Simulation summary

crystal	space group	system	experimental value	theory	calculated bandgap energy [eV]
TiSi2O6	C2	-2.4% biaxial strain in the (001) plane, other dimensions held	-	DFT-PBEsol	4.40
delafossite PdCoO2	-	(0001)-plane biaxial strain: +2%, cell clamped out of plane	unstrained PdCoO2 (delafossite, R-3m): band gap 0 eV (metallic, no gap)	DFT (LDA)	0.00
GaInPSb	Pmm2, orthorhombic	-1% equibiaxial strain in (001)	-	MS2	0.00
ZrGeSi2O8	C2/m, monoclinic	P = 2 GPa	-	MS2	3.44
hcp Ir	P63/mmc	+2% biaxial strain in the (0001) plane, other dimensions held	unstrained Ir (phase not stated): band gap 0 eV (metallic, no gap)	AM05+SOC	0.00
Ge2ZrHfO6	P4/mmm	-	-	HSE06@PBE	2.69
Ge9C	Cm	-	-	WC	0.00
TiHf2NbO8 (titanium hafnium niobium oxide)	Cmm2, orthorhombic	under +4.5% shear between [001] and [100]	-	DFT (LDA)	0.00